Within SCAN, B20 NiSi in P213 is found to have an average volume per atom of 11.0 Å³ per atom. In experiments on NiSi (Pnma), the volume is 12.15 Å³/atom (diffraction).

Within PBE, a two-dimensional crystal of Sc$_{4}$SSe$_{3}$Te$_{2}$ is found to have an E$_{vac}$ − E$_{VBM}$ of 5.48 eV.